Simulation summary

| compound | space group | system | theory | remark | result | experiment |
|---|---|---|---|---|---|---|
| Al2 As4 Hg1 Si1 | #82 | - | r2SCAN+rVV10 | - | mass per unit volume 5.21 g/cm^3; energy relative to the most stable decomposition products 53 meV/atom; cohesion energy 3.45 eV per atom | - |
| YbMo6S8 | R-3 | - | DFT-r2SCAN | the magnetic order is undecided | maximum local magnetic moment 0.36 Bohr magnetons; J_s 0.02 T; magnitude of the spin polarisation of the Fermi-level density of states 42 %; energetic preference for ferromagnetism over the lowest-lying alternative ordering 1 meV per magnetic atom | ordered moment = 1.7 μB (Chevrel phase, for Yb, on Yb3+ ions only, about half of the Yb, Mössbauer spectroscopy) |
| Mg1 Na2 Te2 | #72 | - | r2SCAN+rVV10 | - | mass per unit volume 3.54 g/cm^3; cohesion energy 2.89 eV per atom | - |
| Cu5 Li1 Rb2 Se6 | #115 | - | DFT-r2SCAN | - | net magnetic moment μ 0.00 μB per atom | - |
| In1 Nd1 O3 | #185 | gap: G0W0 | the Bethe-Salpeter equation (on r2SCAN's bands) | - | S_1 exciton binding energy (BSE) 0.299 eV; energy separation from S_1 to the first bright excitonic state 64 meV; energy spacing from the lowest singlet exciton (S_1) to the first nondark one 64 meV; total oscillator strength of the lowest bright exciton 0.97 per nm³; lowest bright exciton oscillator strength for optimally polarised light 1.5 per nm³; exciton singlet–triplet splitting 89.0 meV | - |
| O2 Sr1 | #33 | - | rev-vdW-DF2 | - | net magnetic moment μ 0.00 μB per atom | - |
| B-Ta2O5 | #15 | - | DFT-r2SCAN | - | net magnetic moment μ 0.00 μB per atom | - |
| Ni1 O6 Ti1 Tl2(100) | #14 | - | DFT-r2SCAN | - | surface formation energy 1.06 J/m^2 | - |
| Cd1 Cu1 Mn1 O6 Pt1 | #51 | - | r2SCAN+rVV10 | - | compression modulus 208 GPa | - |
| La1 Na1 Sn1 | #216 | - | DFT-r2SCAN | - | heat of formation -0.53 eV per atom | - |
| Ni1 O2 Zn1 | #123 | temperature: 300 | Boltzmann equation in r2SCAN+U | - | mean relative phonon linewidth at room temperature (BTE, r2SCAN+U) 3.20 %; wave-like tunneling fraction of the lattice thermal conductivity at room temperature from the Boltzmann transport equation with r2SCAN+U 2.00 % | - |
| S1 Te2 Th1 | #63 | - | r2SCAN+rVV10 | - | net magnetic moment μ 0.00 μB per atom | - |
| potarite (PdHg) | P4/mmm | spin-orbit: if heavy | the Boltzmann equation for a metal (on r2SCAN's electron-phonon coupling, with PBEsol's spin-orbit correction) | - | phonon-limited electrical resistivity at room temperature (r2SCAN, including any spin-orbit correction) 4.45 micro-ohm cm; ρ_el-ph (T = 300 K, lowest-resistivity direction) 3.06 micro-ohm cm; maximum-to-minimum directional resistivity ratio 1.89; electron mean free path λ at room temperature (r2SCAN, with any SOC correction) 30.1 nm; Drude momentum relaxation time of electrons at room temperature in r2SCAN, with any spin-orbit coupling correction included 25.6 fs; r2SCAN resistivity of a square wire of width 8 nm at room temperature, including any spin-orbit correction 16.3 micro-ohm cm | - |
| C1 Mo1 N1 Ta1 | #156 | spin-orbit: if heavy | Ziman's formula (on r2SCAN's electron-phonon coupling, with PBEsol's spin-orbit correction) | - | (1/ρ)(dρ/dT) of the phonon-limited resistivity at room temperature in r2SCAN with any SOC correction 0.478 % per K | - |
| Rb2CuNbTe4 | Fddd | temperature: 300 | Boltzmann equation in r2SCAN+rVV10 | - | mean phonon thermal conductivity κ_ph at room temperature calculated using r2SCAN with van der Waals corrections 0.53 W/m·K; smallest principal value of the lattice thermal conductivity tensor at room temperature from the Boltzmann transport equation with r²SCAN 0.27 W/m·K; ratio of maximum to minimum directional lattice thermal conductivity at room temperature from the Boltzmann transport equation with the r2SCAN functional 3.15; ⟨Γ/ω⟩ (phonon BTE, r2SCAN, 300 K) 4.78 %; fractional contribution of intermode tunnelling to κ_ph at room temperature from the phonon Boltzmann equation in r2SCAN 19.84 % | - |
| C3 Ca2 Mg1 O9 | #4 | temperature: 300 | Boltzmann equation in PET-MAD, on a structure that the potential relaxed and DFT didn't | - | average fractional linewidth Γ/ω at room temperature from the phonon BTE with an ML potential 15.90 % | - |
| MgN2 | R-3m | spin-orbit: if heavy | isotropic Eliashberg theory in r2SCAN | - | r2SCAN-based isotropic Migdal–Eliashberg critical temperature corrected for spin-orbit interaction where applicable 3.1 K | - |
| ordered Ga0.5Al0.5S | #160 | - | DD-RSH-CAM with spin-orbit coupling | - | calculated band gap 2.55 eV | - |
| As4 Ba2 Ge1 | #122 | - | r2SCAN+rVV10 | - | net magnetic moment μ 0.00 μB per atom | - |
| Pr1 Ru2 Si2 | #139 | gap: HSE06 | an index that was given by hand | with an index that was given by hand | reticle-induced offset in best focus between two pitches 10.7 nm; film thickness required to reach an optical density of 3 at 193 nm 48 nm; dense-line contrast of the mask 92.5 %; optical constant n of the film at a wavelength of 193 nm 1.31; thin-film extinction coefficient (k) at λ = 193 nm 2.29 | - |
| beta-GaSe | - | - | HSE06+D3 | - | average volume per atom 23.7 Å3/atom | volume = 24.13 Å³/atom (diffraction) |
| Ba2 Ge1 S10 Sb4 | #135 | - | r2SCAN+rVV10 | - | net magnetic moment μ 0.00 μB per atom | - |
| As3 La4 | #139 | - | r2SCAN+rVV10 | - | mass per unit volume 6.33 g/cm^3; energy relative to the most stable decomposition products 20 meV/atom; cohesion energy 5.27 eV per atom; N(E_F) 0.47 per eV per atom | - |
| F6 Pb1 Rb2 | #164 | - | r2SCAN0 | - | net magnetic moment μ 0.00 μB per atom | - |